First-principles data

formula	symmetry	case	theory	remark	volume [Å³/atom]	lab value
CCrInSc	P-6m2, No. 187	-	DFT (PBEsol)	-	14.7	-
Nb2Ru4TaTi	Amm2, No. 38	-	DFT (PBEsol)	-	15.1	-
Ir2O5Sr2	P4/mmm, No. 123	-	MACE-MPA-0 (machine-learned potential)	-	13.9	-
Hf2NbO8Ti	P2, No. 3	uniaxial strain ∥ [010]: +0.75%	MACE-MPA-0 (machine-learned potential)	-	13.5	-
CoFeNi2	P-3m1, No. 164	-	PET-OMat-S (machine-learned potential)	-	11.0	-
Ge2Ni	Cmce, No. 64	-1% isotropic strain within the (001) plane	DFT (PBEsol)	-	14.5	-
ordered PbMgS1.75Se0.25	Cm, No. 8	-0.5% isotropic strain within the (100) plane	CHGNet 0.3.0 (machine-learned potential)	doubtful: it relaxed to a cell whose proportions differ from the given one's by over 8%	27.8	-
AuSb2	Fm-3m, No. 225	-	CHGNet 0.3.0 (machine-learned potential)	-	26.4	volume = 24.57 Å³/atom (diffraction)
HfO6Sn2	I4/mmm, No. 139	-	DFT (PBEsol)	-	10.9	-
C2MoSi	P3m1, No. 156	+1.5% isotropic strain within the (11-20) plane	DFT (PBEsol)	-	11.6	-
Hf2N6Ti3V	Cm, No. 8	-	r2SCAN meta-GGA	-	10.2	-
Co5CuPt2	P3m1, No. 156	+1.5% isotropic strain within the (0001) plane	DFT (PBEsol)	-	12.2	-
Mo4Hf4CN7	Amm2	at 5 GPa	SevenNet-l3i5 (machine-learned potential)	-	11.1	-
InGa3N4	Pm	-	DFT (PBE)	-	12.8	-
CuAlF4	R-3m	-	SevenNet-0 (machine-learned potential)	-	10.8	-
ReW	Cmmm, No. 65	-	SevenNet-l3i5 (machine-learned potential)	-	15.6	-